* TiSc₂SrS₆ (P6₃/mcm, No. 193), spin-paired calculation: r2SCAN calculated minimum vertical gap between the valence and conduction bands 1.32 eV
* K2O (Fd-3m): r2SCAN atomic volume 31.1 A^3/atom; vs measured: K2O (Fm-3m): volume 22.22 Å³/atom (diffraction)
* Fe₂BaSe₄ (I422, No. 97): r2SCAN calculated minimum vertical gap between the valence and conduction bands 1.38 eV
* ceria (cerium(IV) oxide) (Fm-3m, No. 225): r2SCAN atomic volume 13.4 A^3/atom; vs measured: volume 13.19 Å³/atom (295 K, diffraction)
* monoclinic copper difluoride (P2₁/c, No. 14): r2SCAN+rVV10 volumetric mass density 4.98 g/cm^3, cohesive energy (E_coh) 3.82 eV/atom; vs measured: density 4.85 g/cm³, cohesive energy 3.55 eV per atom (heats of formation)
* Rh₂FeCuO₅ (R3m, No. 160): r2SCAN+U compression modulus 202 GPa
* Fe₄WNb(20-23) (P6₃mc, No. 186): PBEsol γ_surf 3.50 J m⁻²
* Bi₄Se₅ (P2₁/m, No. 11): r2SCAN+rVV10 atomic volume 29.5 A^3/atom
* Mn₆VNb₂ (P1, No. 1): r2SCAN compression modulus 96 GPa
* TiCu3P2 (P-3m1): r2SCAN+rVV10 atomic volume 13.1 A^3/atom
* Sc3Ge2 (I4/mcm): r2SCAN volumetric mass density 4.70 g/cm^3, formation energy with respect to competing phases 61 meV atom⁻¹, cohesive energy (E_coh) 4.83 eV/atom, density of states at the Fermi level 0.60 per eV per atom
* V₂NbO₆ (C2/m, No. 12): r2SCAN+U (remark: the magnetic order is undecided) largest local moment 1.30 Bohr magnetons, volume magnetization μ_0M 0.32 T, abs(P(E_F)) 100 %, energy change from FM to the most stable non-FM ordering 0.0 meV per magnetic atom